r²SCAN gives tetragonal O3SrTi (remark: doubtful) a reciprocal of the direction-averaged inverse hole effective mass of 1.425 m0.
rSCAN predicts that a 2D slab of S2W (space group #194) (layer count 3) has an ionization potential of 5.38 eV. When S2W (R3m) is measured, the ionisation energy is 5.74 eV (film, 1 layer).